Computed values

Task: estimate the LDA result for Zn₂Pb₂TeSe₃ in Fmm2.
Answer: calculated band gap 0.40 eV

Task: estimate the PBEsol result for LaAg in Pm-3m.
Answer: calculated band gap 0.00 eV
In the lab, it shows a band gap of 0 eV (a metal, no gap).

Task: estimate the r2SCAN+D3(BJ) result for 14H-SiC (-1.6% uniaxial strain parallel to [1-100]).
Answer: calculated band gap 1.96 eV
In the lab, unstrained SiC (2H, P63mc) shows a band gap of 3.2 eV.

Q: What does HSE06 give for Sn₂ZrBa₃O₉ in P4/mmm?
A: The calculated band gap is 3.21 eV.

Task: estimate the GFN1-xTB (tight binding) result for Nb2CrSe4 in C2/m (+1% uniaxial strain along [100]).
Answer: calculated band gap 0.00 eV

Q: What does PBE give for WC-type TaAs (+3% isotropic strain within the (0001) plane)?
A: The calculated band gap is 0.00 eV.

Task: estimate the PBE result for Ti₃WCN₃ in P3m1.
Answer: calculated band gap 0.00 eV

Task: estimate the HSE06 result for Ga₂In₂N₃As in Pm (-1.5% uniaxial strain parallel to [100]) (remark: doubtful: the step to a band edge, which was taken from another method's bands, may not hold here).
Answer: calculated band gap 0.00 eV

Task: estimate the HSE06+D3(BJ) result for Ga2PAs in P3m1.
Answer: calculated band gap 1.70 eV
In experiments on Ga2PAs (alloy, F-43m), the band gap is 2.0 eV (300 K).

Task: estimate the MS2 result for AlInN₂ in P3m1 (+0.5% uniaxial strain parallel to [0001]).
Answer: calculated band gap 0.99 eV
In experiments on Al0.5In0.5N (alloy, wurtzite, P63mc), the optical gap is 2.56 eV (film, sputtered on sapphire, degenerate n-type 10^20-10^21 cm-3, Burstein-Moss shifted).

Task: estimate the HSE06@PBE result for GaBPSb in R3m.
Answer: calculated band gap 1.27 eV

Q: What does PBEsol+D3 give for ZnGeSn₂N₄ in I-4 (-2.4% isotropic strain within the (001) plane)?
A: The calculated band gap is 0.00 eV.

Task: estimate the GW (G0W0 from PBE) result for ScAlN2 in P3m1.
Answer: calculated band gap 4.39 eV

Q: What does PBE give for MoTiSi₂ in Pmm2 (+1.5% isotropic strain within the (001) plane)?
A: The calculated band gap is 0.00 eV.

Q: What does r2SCAN give for KI in Fm-3m?
A: The calculated band gap is 4.61 eV.
Experiment gives KI (Fm-3m) a band gap of 6.0 eV (rocksalt).

Q: What does rev-vdW-DF2 give for Ru₂LaKO₆ in Amm2 (+3% isotropic strain within the (001) plane)?
A: The calculated band gap is 0.00 eV.